DFT results

crystal & space group & system & functional & remark & result & measured \\
\hline
In3P2Sb & Imm2 & - & PET-OMat-S (machine-learned potential) & - & minimum optical phonon frequency ω_min at the Γ point (imaginary modes negative) 48.88 1/cm & - \\
SnZrS4 & - & sheet & PBEsol & - & ionization potential 6.57 eV & - \\
Ba2LaNbO6 & C2/m & +1% (100) biaxial strain & PBE & - & computed energy band gap 3.09 eV & - \\
Si2SrZr & Amm2 & -0.5% (001) biaxial strain & PBE & - & density of states at the Fermi energy 0.507 states/eV per atom; avg. Fermi velocity v_F 4.040 10⁵ m/s & - \\
CdO3V & Cmcm & - & r2SCAN+rVV10 & - & net magnetic moment μ 0.20 Bohr magnetons per atom & CdO3V (Pnma): net moment 0.2 μB/atom (roughly, at 2 K, by SQUID magnetometry, on a polycrystal) \\
T′-CuLa2O4 & I4/mmm & under uniaxial strain of +2.4% in the [110] direction & PBEsol & doubtful & DOS near E_F (about ±0.2 eV) 0.134 states/eV per atom; uniaxial stress (tension positive) 5.965 GPa & - \\
FeHO2 & Pmn21 & +6.75% shear, axes [100] and [001] & LDA & - & DOS near E_F (about ±0.2 eV) 0.512 states/eV per atom; spin polarisation near the Fermi level -99.20 %; maximum site-projected spin moment 0.909 Bohr magnetons; total energy per atom referenced to zero strain 11.98 meV atom⁻¹; shear stress component 8.490 GPa & FeHO2 (Pnma): ordered moment 4.45 μB (for Fe, at 15 K, by neutron diffraction, on a powder) \\
CrNaO2 & C2/m & under uniaxial strain of +3% in the [001] direction & MACE-MPA-0 (machine-learned potential) & - & volume 11.1 Å³ per atom & - \\
AuNi4In3 & P-6m2 & - & PBE & doubtful: it includes the strain energy of another functional's geometry & heat of formation 0.31 eV per atom & - \\
ordered Si0.5Ge0.5 & Imm2 & -1.5% (100) biaxial strain & PBEsol & without LO-TO splitting & top zone-centre optical mode 498 1/cm & Si0.5Ge0.5 (diamond-type random alloy, Fd-3m): highest zone-centre phonon 490 cm⁻¹ (film, 300 K, Raman scattering) \\
CrHfN2W2 & P4mm & - & rSCAN & - & DOS near E_F (about ±0.2 eV) 0.343 states/eV per atom & - \\
L12 Ni3Pt & - & - & SevenNet-0 (machine-learned potential) & without LO-TO splitting & top zone-centre optical mode 231 1/cm & - \\
ordered AlAs0.4Sb0.6 & I-4m2 & +1.5% (001) biaxial strain & PBE+D3(BJ) & - & minimum optical phonon frequency ω_min at the Γ point (imaginary modes negative) 55.45 1/cm & - \\
Al2BiLaO6 & I-42m & under uniaxial strain of -1% in the [001] direction & PBEsol & doubtful & directional harmonic mean hole mass ⟨1/m_h*⟩⁻¹ 1.292 mₑ & - \\
O6Sr2TiZr & P4mm & - & PBEsol & - & density ρ 5.200 g cm⁻³; ⟨d_NN⟩ 2.077 Å; unit-cell edge length a 5.638 Å; length of lattice vector c 4.122 Å & - \\
CdCuZnTe3 & Imm2 & -0.5% uniaxial strain along [010] & PET-MAD-S 1.6 (machine-learned potential) & - & volume 29.3 Å³ per atom & - \\
HfO8SiSn2 & Pmmm & -2% (001) biaxial strain & r2SCAN & - & unit-cell edge length a 3.023 Å; length of lattice vector b 6.433 Å; length of lattice vector c 6.689 Å; density ρ 7.303 g cm⁻³; ⟨d_NN⟩ 1.927 Å; distance from hafnium to the closest atom in its first coordination shell 1.963 Å & - \\
Hg6Mo & Fm-3m & - & PBEsol & - & volume 21.7 Å³ per atom & - \\
ordered ZnSe0.5Te0.5 & P3m1 & +4.5% shear, axes [1-100] and [0001] & Stillinger-Weber (force field) & - & total energy per atom referenced to zero strain 4.583 meV atom⁻¹; shear stress component 1.269 GPa & - \\
O2Sr & Cmcm & - & LDA & doubtful: it includes the strain energy of another functional's geometry & energy per atom referenced to the I4/mmm structure 56.83 meV atom⁻¹ & - \\
HfO9Sr3Ti2 & P4/mmm & under uniaxial strain of -2.4% in the [001] direction & r2SCAN+rVV10 & doubtful & directional harmonic mean hole mass ⟨1/m_h*⟩⁻¹ 1.239 mₑ & - \\
Fe2OSe & P4/mmm & - & rVV10 & not the ground state & incompressibility 74 GPa & - \\
Be5O6Zn & Cm & +2% (001) biaxial strain & PBE & - & volume 8.1 Å³ per atom & - \\
SnGeSb4Se8 & P1 & - & PBE+D3 & doubtful: it includes the strain energy of another functional's geometry & heat of formation -0.22 eV per atom & - \\